DFT results

- bismuth sesquioxide (Bi2O3) (R3m): HSE06+D3 volume per atom 19 A^3/atom; vs experiment: Bi2O3 (P-421c): volume 16.88 Å³/atom (diffraction)